Computed values

C₈H₇BrO₂Ru (P-1, #2), P = 4 GPa by rVV10 => V/N 9.9 Å³/atom; vs expt.: C8H7BrO2Ru (P-1) at ambient pressure: volume 12.71 Å³/atom (298 K, diffraction)
La2Rh3Al (R-3m) by GGA-PBEsol => V/N 18.6 Å³/atom
TaW₂ (P6₃/mmc, #194) by MACE-MPA-0 (machine-learned potential) => V/N 17.2 Å³/atom
Cs2NiBrCl5 (I4mm), +2.4% biaxial strain in the (001) plane by PET-OMat-S (machine-learned potential) => V/N 33.1 Å³/atom
MgTi2C (R3m) by WC => V/N 15.2 Å³/atom
C₈H₁₀ClNO (P-1, #2) by HSE06+D3 => V/N 9.4 Å³/atom
La4In2O (I4/mmm) by GGA-PBEsol => V/N 28.7 Å³/atom
Zn5Se4Te (P3m1) by Stillinger-Weber (force field) => V/N 24.0 Å³/atom